Computed values

At the DD-RSH-CAM with spin-orbit coupling level, calcium iodide (P-3m1) (after r2SCAN+rVV10 structural relaxation) shows a calculated least direct gap of 6.09 eV.
In experiments on AgSbO3 (Fd-3m), the band gap is 2.3 eV (powder, spectroscopic ellipsometry). According to DFT-LDA, defect pyrochlore silver antimonate has a calculated least direct gap of 0.33 eV.
Experimentally, IrS2 (Pnma) has an optical gap of 0.9 eV (300 K, direct). At the G0W0 from PBE level, iridium disulfide (Pnma) (at the r2SCAN geometry) shows a calculated least direct gap of 1.07 eV.
According to PBE0, BaGd₂ZnO₅ (Pnma) has a calculated least direct gap of 5.32 eV.
According to PBE0, CsInTe₂ (C2/c) has a calculated least direct gap of 2.91 eV.
At the PBE0 level, BaY₂ZnO₅ (Pnma) shows a calculated least direct gap of 5.48 eV.
According to HSE06 hybrid DFT, LuCd₄O(BO₃)₃ (Cm) (at the r2SCAN geometry) has a calculated least direct gap of 3.87 eV.
In experiments on CuFeS2 (I-42d), the smallest direct gap is 0.76 eV (film, spectroscopic ellipsometry). At the r2SCAN0 level, chalcopyrite copper iron sulfide (at the r2SCAN geometry) shows a calculated least direct gap of 2.73 eV.
At the HISS level, ilmenite cobalt titanate (after r2SCAN+U structural relaxation) shows a calculated least direct gap of 4.74 eV.
According to HSE06 hybrid DFT, marcasite-type RuAs2 (Pnnm) (on the r2SCAN structure) has a calculated least direct gap of 1.56 eV.
At the r2SCANh level, Ba₃ThSe₇ (Imm2) shows a calculated least direct gap of 1.88 eV.
Experimentally, GeSe (Pnma) has a smallest direct gap of 1.21 eV (orthorhombic layered, 300 K, photoreflectance). At the r2SCAN0 level, orthorhombic germanium selenide (after r2SCAN+rVV10 structural relaxation) shows a calculated least direct gap of 2.15 eV.